| crystal | symmetry | case | theory | remark | result | expt. |
|---|---|---|---|---|---|---|
| ordered Cd0.125Zn0.875S0.75Te0.25 | P3m1, #156 | (11-20) in-plane biaxial strain of +1.5% | Stillinger-Weber (force field) | - | strain-induced change in total energy 4.711 meV per atom; average of the two in-plane principal stresses (tension taken as positive) 2.154 GPa | - |
| GeSn2N4 | P2_1/m, #11 | - | MACE-MPA-0 (machine-learned potential) | - | Hill shear modulus 34.72 GPa; Young's modulus E in the Hill approximation 96.16 GPa; Poisson's ratio (Hill) 0.385; empirically predicted hardness HV 5.243 GPa; longitudinal sound speed in the polycrystalline material 5.756 km/s; transverse sound velocity vt of the polycrystalline aggregate 2.491 km/s | - |
| GeSc2SeTe3 | Imm2, #44 | - | DFT-PBE | - | E_form -0.89 eV per atom | - |
| Ru3MoHf2Si3 | Amm2, #38 | - | PET-OMAD-S (machine-learned potential) | - | E_form -0.79 eV per atom | - |
| NbNaSe2 | P6_3/mmc, #194 | - | DFT-PBEsol | - | volume per atom 19.9 Å3/atom | volume 20.10 Å³/atom (diffraction) |
| InCd3 | Pm-3m | on the lattice of NbCd3 | DFT-PBEsol | - | B0 122 GPa | - |
| Cr2F5 | C2/c, #15 | - | PET-OMat-S (machine-learned potential) | - | volume per atom 13.7 Å3/atom | volume 12.87 Å³/atom (diffraction) |
| ordered GaP0.5Sb0.5 | P-4m2, #115 | (001) in-plane biaxial strain of +1.2% | DFT-PBE | - | out-of-plane strain ε⊥ for the (001) orientation -0.987 % | - |
| ordered Zr0.5Ti0.5O2 | Cm, #8 | (001) in-plane biaxial strain of +1% | DFT-PBEsol | - | distance from O to its farthest first-shell neighbor 2.413 Å; out-of-plane strain ε⊥ for the (001) orientation -0.796 % | - |
| GeSb2S4 | - | 2D sheet | PBE+SOC | doubtful | work function 5.88 eV | - |
| InBaAs | I4_1md, #109 | - | DFT-PBE | doubtful: it includes the strain energy of another functional's geometry | E_form -0.66 eV per atom | - |
| PbCl2 | - | 2D sheet, in-plane εxx = εyy = +4.5% | DFT-HSE06 | - | IP 7.85 eV | - |